DFT results

MS2 run on BiIn2 (Fm-3m, no. 225) finished: density of states within about 0.2 eV of the Fermi level = 0.651 states/eV per atom, mean Fermi velocity = 5.899 10⁵ m/s
DFT (LDA) run on AgNi (P-3m1, no. 164) finished: density of states within about 0.2 eV of the Fermi level = 1.173 states/eV per atom, mean Fermi velocity = 2.473 10⁵ m/s, spin polarisation near the Fermi level = -67.73 %, largest spin moment on one atom = 0.554 μB
DFT (r2SCAN) run on fluorite-type lanthanum dihydride (Fm-3m, no. 225), +3% (001) biaxial strain, out-of-plane dimension fixed finished: density of states within about 0.2 eV of the Fermi level = 0.321 states/eV per atom, mean Fermi velocity = 5.134 10⁵ m/s, Drude plasma energy (mean over directions) = 3.812 eV, Drude plasma energy (in the basal plane) = 3.764 eV, Drude plasma energy (along c) = 3.906 eV, resistivity times mean free path, ρλ (mean over directions) = 18.11 10⁻¹⁶ Ω m²; vs measured: LaH2 (Fm-3m): plasma energy 3.88 eV (film, ellipsometry)
PBE+D3 run on AuIn2 (Fm-3m, no. 225), +1.6% (001) biaxial strain finished: density of states within about 0.2 eV of the Fermi level = 0.352 states/eV per atom, mean Fermi velocity = 11.42 10⁵ m/s, energy relative to the unstrained cell = 1.862 meV/atom, mean in-plane stress, positive in tension = 1.182 GPa
DFT (LDA) run on Mo3Ni (Pm-3m, no. 221) finished: density of states within about 0.2 eV of the Fermi level = 0.801 states/eV per atom, mean Fermi velocity = 5.440 10⁵ m/s
DFT (LDA) run on GaCu (P3m1, no. 156) finished: density of states within about 0.2 eV of the Fermi level = 0.291 states/eV per atom, mean Fermi velocity = 9.161 10⁵ m/s
DFT-PBEsol run on NbGeSb (P4/nmm, no. 129) finished: density of states within about 0.2 eV of the Fermi level = 0.260 states/eV per atom, Drude plasma energy (mean over directions) = 2.240 eV, Drude plasma energy (in the basal plane) = 2.268 eV, Drude plasma energy (along c) = 2.183 eV, resistivity times mean free path, ρλ (mean over directions) = 42.27 10⁻¹⁶ Ω m², resistivity times mean free path, ρλ (in the basal plane) = 39.10 10⁻¹⁶ Ω m²
vdW-DF-C09 run on PtCuAl2 (P-6m2, no. 187) finished: density of states within about 0.2 eV of the Fermi level = 0.342 states/eV per atom